{"formula": "AgIn2PSe2", "sg": "I-4m2", "xc": "PET-OMat-S (machine-learned potential)", "remark": "without LO-TO splitting", "highest-frequency Γ mode without LO–TO splitting [cm^-1]": 294}
{"formula": "stannite-type CuMn2InSe4", "case": "uniaxial ε_[110] = +1%, ε_⊥ = 0", "xc": "LC-ωPBE", "calculated minimum direct energy gap [eV]": 6.408, "largest local spin magnetic moment μ_spin [Bohr magnetons]": 4.544}
{"formula": "Fe2NiB", "sg": "I-4, No. 82", "xc": "HSE06", "average DOS within approximately ±0.4 eV of the Fermi level [states/eV per atom]": 0.326, "spin polarization near the Fermi level [%]": -38.14, "largest local spin magnetic moment μ_spin [Bohr magnetons]": 3.130}
{"formula": "Mg2SnZnO4", "sg": "P2/m, No. 10", "xc": "SCAN", "electron band mass [m_0]": 0.48}
{"formula": "SnPtS4", "sg": "P-4m2", "case": "+3% uniaxial strain along [001]", "xc": "HSE06", "volume per atom [A^3/atom]": 22.2}
{"formula": "C6H8Cl2N2Ni", "sg": "P2/c", "case": "at 4.5 GPa", "xc": "HSE06", "calculated minimum direct energy gap [eV]": 3.633}
{"formula": "C9H7P3", "sg": "P-1, No. 2", "case": "+1% isotropic strain within the (001) plane", "xc": "r2SCAN+D3(BJ)", "calculated energy gap [eV]": 1.30}
{"formula": "Hf4Ru3Co", "sg": "Pmmm, No. 47", "case": "+1% isotropic strain within the (001) plane", "xc": "LDA", "average DOS within approximately ±0.2 eV of the Fermi level [states/eV per atom]": 0.598, "largest local spin magnetic moment μ_spin [Bohr magnetons]": 0.000}
{"formula": "MnFePtCo", "sg": "Imm2, No. 44", "case": "uniaxial strain ∥ [100]: -3.6%", "xc": "SevenNet-l3i5 (machine-learned potential)", "elastic strain energy [meV/atom]": -0.462, "longitudinal stress in uniaxial tension (+) or compression (−) [GPa]": -0.243}
{"formula": "cubic monocalcium silicate perovskite", "sg": "Pm-3m, No. 221", "case": "pressure: 3 GPa", "xc": "r2SCAN", "volume per atom [A^3/atom]": 9.0, "expt.": "CaSiO3 (P-1) at ambient pressure: volume 13.23 Å³/atom (diffraction)"}
{"formula": "Cu7Ag", "sg": "P-6m2", "case": "+0.75% biaxial strain in the (10-10) plane", "xc": "MACE-MPA-0 (machine-learned potential)", "volume per atom [A^3/atom]": 13.0}
{"formula": "Sc4Ta2O11", "sg": "P-1", "xc": "HSE12s", "calculated energy gap [eV]": 5.50}
{"formula": "Ti15In6Bi2As", "sg": "Fmmm", "xc": "r2SCAN", "unit cell dimension a [angstrom]": 5.902, "lattice parameter b [angstrom]": 16.81, "c lattice constant [angstrom]": 17.69, "mass density [g/cm3]": 7.187, "⟨d_NN⟩ [angstrom]": 2.875}
{"formula": "Sc2PtGa", "sg": "P4/mmm, No. 123", "xc": "PBEsol", "E_f [eV per atom]": -0.94}
{"formula": "C4H3Cl2NS", "sg": "P21/c, No. 14", "xc": "MS2", "hole effective mass (harmonic mean over directions) [m_0]": 2.949}
{"formula": "VSiCSn", "sg": "Pmm2, No. 25", "xc": "optB88-vdW", "net spin moment [μB/atom]": 0.70}
{"formula": "Cu2PbGeS2Se2", "sg": "C2, No. 5", "xc": "LDA", "hole effective mass (harmonic mean over directions) [m_0]": 0.648}
{"formula": "SiGe7", "sg": "Cm", "xc": "AM05", "volume per atom [A^3/atom]": 22.7}
{"formula": "Ti4PAsSb2", "sg": "P2/m", "xc": "vdW-DF-C09", "remark": "doubtful: it includes the strain energy of another functional's geometry", "E_f [eV per atom]": -0.75}
{"formula": "Pb2MgSn3S6", "sg": "C2/m, No. 12", "xc": "PBEsol", "median optical transition energy [eV]": 2.585}
{"formula": "ZrPd6Bi", "sg": "P4/mmm", "xc": "r2SCAN", "volume per atom [A^3/atom]": 16.7}
{"formula": "Ru7Ni", "sg": "Fm-3m, No. 225", "xc": "SCAN+rVV10", "E_f [eV per atom]": 0.18}
{"formula": "ordered NaTa0.5Nb0.5O3", "sg": "Imm2, No. 44", "xc": "r2SCAN", "E_f [eV per atom]": -2.84}
{"formula": "B4BiAsSb2", "sg": "Amm2, No. 38", "case": "-1.6% isotropic strain within the (001) plane", "xc": "r2SCAN", "optical absorption threshold at 10 per micron [eV]": 2.738, "reflectance at 589 nm [%]": 33.97, "n at 589 nm": 3.793, "imaginary refractive index (589 nm)": 0.072, "n at 193 nm": 1.902, "imaginary refractive index (193 nm)": 3.226}